formula & symmetry & case & method & remark & cell volume per atom [A^3/atom] & lab value \\
\hline
Nb₃As & Pm3̄n & - & r²SCAN & - & 17 & Nb3As (P42/n): volume = 17.22 Å³/atom (diffraction) \\
Zn₅Mg₃O₈ & P3m1 & - & SOGGA & - & 12 & - \\
Ru₂ZrSc & P4/mmm & - & r²SCAN & - & 17 & - \\
SnGe₂Si₂ & Cm & - & HISS & - & 23 & - \\
Ge₄SSeTe₂ & R3m & (0001)-plane biaxial strain: -1.5% & r²SCAN & - & 25 & - \\
ZrHf₃C & Pm3̄m & - & PBEsol & - & 19 & - \\
CuLi₄Si & P4/mmm & - & HISS & - & 19 & - \\
InPdRuMg & F4̄3m & (111)-plane biaxial strain: -1.6% & PBEsol & - & 15 & - \\
Cu₂AuSbS₄ & I4̄2m & +2% strain applied along the [001] axis & r²SCAN & - & 21 & - \\
Ti₂HfS₅Se & P3m1 & - & r²SCAN+D3(BJ) & - & 21 & - \\
In3GaSbAs3 & Amm2 & - & r²SCAN & - & 29 & - \\
PtRbO₆Cl & P312 & +0.5% strain applied along the [0001] axis & PBEsol & - & 15 & - \\
Al7NAs6 & R3 & - & GFN1-xTB (tight binding) & - & 20 & - \\
PdAu2Zn2 & R-3m & -1.5% biaxial strain in the (0001) plane & r²SCAN+D3(BJ) & - & 15 & - \\
LaAcK₂Se₄ & P2/m & - & SOGGA & - & 32 & - \\
TiTaCoAl5 & P4/mmm & - & r²SCAN & not the ground state & 15 & - \\